DFT results

| crystal | space group | system | experiment | method | remark | volume [Å³ per atom] |
|---|---|---|---|---|---|---|
| Ga2AlN3 | P-3m1 | - | - | DFT (PBEsol) | - | 9.0 |
| NiSi₂ | #123 | - | NiSi2 (Fm-3m): volume = 13.17 Å³/atom (diffraction) | r2SCAN meta-GGA | - | 13.0 |
| Li3Ga | Fm-3m | -2.4% biaxial strain in the (110) plane | - | HSEsol | - | 15.1 |
| MnCoZn₄ | #123 | - | - | HSE06 hybrid DFT | doubtful | 14.4 |
| Pb₂O₃ | #14 | under 12 GPa | Pb2O3 (P21/c) at ambient pressure: volume = 15.28 Å³/atom (diffraction) | DFT (PBEsol) | - | 13.9 |
| W₂TiC₃ | #139 | - | - | vdW-DF2 | - | 11.0 |
| SiC | I212121 | -1% biaxial strain in the (001) plane | unstrained SiC (24-layer polytype, R3m): volume = 10.37 Å³/atom (diffraction) | vdW-DF3-opt2 | - | 10.9 |
| TiAuZnIn | #216 | - | - | r2SCAN meta-GGA | - | 17.4 |
| KNaSrSn | #216 | - | - | r2SCAN meta-GGA | - | 33.3 |
| In2Al5As7 | R3m | - | - | r2SCAN meta-GGA | - | 24.4 |
| MgNbVO2F8 | Cm | +1.2% uniaxial strain along [100] | - | r2SCAN+rVV10 | - | 14.7 |
| BeZnSnPbAs₄ | #82 | - | - | DFT (PBEsol) | - | 24.0 |
| VPt2 | Cmcm | - | VPt2 (Immm): volume = 14.39 Å³/atom (diffraction) | HSE06 hybrid DFT | - | 14.5 |
| HfSSe | #156 | under 8 GPa | - | PET-OMat-S+D3(BJ) (machine-learned potential) | - | 20.0 |
| Ti3ZnAlIn | I4/mmm | - | - | HSE12s | - | 16.8 |
| Sc2RhNi | P4/mmm | - | - | DFT (PBEsol) | - | 15.7 |